Simulation summary

FeSi-type OsSi (P213) by vdW-DF2 -> lattice parameter a 4.936 angstrom [experiment: a = 4.728 Å (powder)]
hexagonal Laves phase ZrAl₂ by RPBE -> lattice parameter a 5.331 angstrom, c lattice constant 8.819 angstrom [experiment: a = 5.282, c = 8.748 Å (Zn2Mg type)]